Simulation summary

r²SCAN run on Cs2TlVF6 in Fm-3m (remark: the magnetic order is undecided) finished: max. atomic moment = 1.53 μB, saturation magnetic polarisation J_s = 0.12 T, ferromagnetic stabilization energy relative to the lowest competing magnetic order = 0.0 meV per magnetic atom
r²SCAN run on GdPt3Cd4 in Immm, No. 71 (remark: the magnetic order is undecided) finished: max. atomic moment = 7.04 μB, saturation magnetic polarisation J_s = 0.52 T, magnitude of the spin polarization at the Fermi level = 8 %, ferromagnetic stabilization energy relative to the lowest competing magnetic order = 1 meV per magnetic atom
GGA-PBE run on V3Fe3BeB2 in P-62m, No. 189 finished: max. atomic moment = 0.68 μB, saturation magnetic polarisation J_s = 0.04 T, magnitude of the spin polarization at the Fermi level = 19 %, ferromagnetic stabilization energy relative to the lowest competing magnetic order = -10 meV per magnetic atom
r2SCAN+D4 run on VMoS2Br2 in Imm2 finished: max. atomic moment = 1.10 μB, saturation magnetic polarisation J_s = 0.09 T, ferromagnetic stabilization energy relative to the lowest competing magnetic order = 1 meV per magnetic atom
r2SCAN+rVV10 run on MgV2O3 in C2/m, No. 12 finished: max. atomic moment = 2.08 μB, saturation magnetic polarisation J_s = 0.00 T, ferromagnetic stabilization energy relative to the lowest competing magnetic order = -413 meV per magnetic atom
r²SCAN run on NaMn2HO2 in Cmc21, No. 36 finished: max. atomic moment = 3.60 μB, saturation magnetic polarisation J_s = 0.00 T, ferromagnetic stabilization energy relative to the lowest competing magnetic order = -196.8 meV per magnetic atom
r2SCAN+U run on Sr5Ni3O12 in P-1, No. 2 (remark: the magnetic order is undecided) finished: max. atomic moment = 0.53 μB, saturation magnetic polarisation J_s = 0.00 T, ferromagnetic stabilization energy relative to the lowest competing magnetic order = 0.0 meV per magnetic atom
r²SCAN run on Gd2CH2 in P-3m1, No. 164 finished: max. atomic moment = 6.89 μB, saturation magnetic polarisation J_s = 2.24 T, magnitude of the spin polarization at the Fermi level = 99 %, ferromagnetic stabilization energy relative to the lowest competing magnetic order = 4 meV per magnetic atom
GGA-PBE run on MnGaGe in P4/nmm, No. 129 finished: max. atomic moment = 2.14 μB, saturation magnetic polarisation J_s = 0.53 T, magnitude of the spin polarization at the Fermi level = 13 %, ferromagnetic stabilization energy relative to the lowest competing magnetic order = 14 meV per magnetic atom [experiment: ordered moment = 1.66 μB (Cu2Sb type, for Mn, M(I) site), saturation magnetisation = 0.417 T (293 K)]
r²SCAN run on Mn7O8 in Fm-3m finished: max. atomic moment = 4.17 μB, saturation magnetic polarisation J_s = 0.21 T, ferromagnetic stabilization energy relative to the lowest competing magnetic order = -94.1 meV per magnetic atom
r2SCAN+D3 run on Ti2ZnH2 in I4/mmm, No. 139 finished: max. atomic moment = 0.09 μB, saturation magnetic polarisation J_s = 0.07 T, magnitude of the spin polarization at the Fermi level = 1 %, ferromagnetic stabilization energy relative to the lowest competing magnetic order = 1 meV per magnetic atom
r²SCAN run on La2Cr2O3S2 in I4/mmm, No. 139 finished: max. atomic moment = 2.91 μB, saturation magnetic polarisation J_s = 0.00 T, magnitude of the spin polarization at the Fermi level = 0.0 %, ferromagnetic stabilization energy relative to the lowest competing magnetic order = -210 meV per magnetic atom
r²SCAN run on CaAgFeF6 in R-3, No. 148 finished: max. atomic moment = 3.95 μB, saturation magnetic polarisation J_s = 0.00 T, ferromagnetic stabilization energy relative to the lowest competing magnetic order = -5 meV per magnetic atom
r²SCAN run on PbLa2CuO6 in P21/c, No. 14 finished: max. atomic moment = 0.66 μB, saturation magnetic polarisation J_s = 0.08 T, ferromagnetic stabilization energy relative to the lowest competing magnetic order = 2 meV per magnetic atom
r2SCAN+U run on β-TiCl3 in P63/mcm finished: max. atomic moment = 0.75 μB, saturation magnetic polarisation J_s = 0.00 T, ferromagnetic stabilization energy relative to the lowest competing magnetic order = -172 meV per magnetic atom
r2SCAN+U run on TiF3 (titanous fluoride) in Cmmm, No. 65 finished: max. atomic moment = 0.72 μB, saturation magnetic polarisation J_s = 0.00 T, ferromagnetic stabilization energy relative to the lowest competing magnetic order = -17 meV per magnetic atom
r2SCAN+rVV10 run on RbMo2Br4Cl3 in P2/c, No. 13 finished: max. atomic moment = 1.72 μB, saturation magnetic polarisation J_s = 0.00 T
r2SCAN+rVV10 run on Mn3Rh4Sb3 in P-3m1 finished: max. atomic moment = 4.01 μB, saturation magnetic polarisation J_s = 0.86 T, magnitude of the spin polarization at the Fermi level = 51 %, ferromagnetic stabilization energy relative to the lowest competing magnetic order = 40 meV per magnetic atom
r²SCAN run on Co2TiGe in Fm-3m finished: max. atomic moment = 1.20 μB, saturation magnetic polarisation J_s = 0.48 T, magnitude of the spin polarization at the Fermi level = 100 %, ferromagnetic stabilization energy relative to the lowest competing magnetic order = 140 meV per magnetic atom [experiment: saturation moment per atom = 0.485 μB (L2_1)]
r2SCAN+U run on SrCaMn2O6 in P312, No. 149 finished: max. atomic moment = 2.58 μB, saturation magnetic polarisation J_s = 0.00 T, ferromagnetic stabilization energy relative to the lowest competing magnetic order = -88 meV per magnetic atom
r²SCAN run on LuPaRh2 in Fm-3m, No. 225 finished: max. atomic moment = 0.12 μB, saturation magnetic polarisation J_s = 0.03 T, magnitude of the spin polarization at the Fermi level = 12 %
r2SCAN+rVV10 run on CrVP2S6 in C2, No. 5 (remark: the magnetic order is undecided) finished: max. atomic moment = 3.28 μB, saturation magnetic polarisation J_s = 0.00 T, ferromagnetic stabilization energy relative to the lowest competing magnetic order = -171 meV per magnetic atom
r²SCAN run on Li4NiN2 in Immm, No. 71 finished: max. atomic moment = 1.13 μB, saturation magnetic polarisation J_s = 0.00 T, ferromagnetic stabilization energy relative to the lowest competing magnetic order = -55.9 meV per magnetic atom
r2SCAN+U run on BaMn2AcO6 in Fm-3m, No. 225 finished: max. atomic moment = 3.18 μB, saturation magnetic polarisation J_s = 0.66 T, magnitude of the spin polarization at the Fermi level = 100 %, ferromagnetic stabilization energy relative to the lowest competing magnetic order = 44 meV per magnetic atom
r²SCAN run on GdRh3B2 in P6/mmm, No. 191 finished: max. atomic moment = 7.18 μB, saturation magnetic polarisation J_s = 1.08 T, magnitude of the spin polarization at the Fermi level = 9 %, ferromagnetic stabilization energy relative to the lowest competing magnetic order = 8 meV per magnetic atom [experiment: saturation moment per atom = 1.283 μB]
r²SCAN run on Mn2O3 (manganic oxide) in C2/c, No. 15 finished: max. atomic moment = 3.22 μB, saturation magnetic polarisation J_s = 0.00 T, ferromagnetic stabilization energy relative to the lowest competing magnetic order = -65 meV per magnetic atom [experiment: Mn2O3 (Pbca): ordered moment = 4.2 μB (for Mn, 2 K, neutron powder diffraction)]
r2SCAN+U run on Sr2CuWO6 in I4/m finished: max. atomic moment = 0.68 μB, saturation magnetic polarisation J_s = 0.00 T, ferromagnetic stabilization energy relative to the lowest competing magnetic order = -26 meV per magnetic atom [experiment: ordered moment = 0.57 μB (for Cu, 3 K, high-flux neutron powder diffraction)]
r²SCAN run on Cs2CuO2 in Immm, No. 71 finished: max. atomic moment = 0.53 μB, saturation magnetic polarisation J_s = 0.00 T, ferromagnetic stabilization energy relative to the lowest competing magnetic order = -16 meV per magnetic atom
r2SCAN+rVV10 run on AuTcF7 in P-1, No. 2 finished: max. atomic moment = 1.01 μB, saturation magnetic polarisation J_s = 0.00 T
r2SCAN+U+rVV10 run on Rb2NiMnBr6 in P4/mbm, No. 127 finished: max. atomic moment = 4.50 μB, saturation magnetic polarisation J_s = 0.00 T, ferromagnetic stabilization energy relative to the lowest competing magnetic order = -95.1 meV per magnetic atom
r²SCAN run on ThVGe in P4/nmm, No. 129 finished: max. atomic moment = 1.64 μB, saturation magnetic polarisation J_s = 0.00 T, magnitude of the spin polarization at the Fermi level = 0.0 %, ferromagnetic stabilization energy relative to the lowest competing magnetic order = -78 meV per magnetic atom
GGA-PBE run on Cs2Pd2CrS4 in Cmcm, No. 63 finished: max. atomic moment = 3.05 μB, saturation magnetic polarisation J_s = 0.00 T, ferromagnetic stabilization energy relative to the lowest competing magnetic order = -114 meV per magnetic atom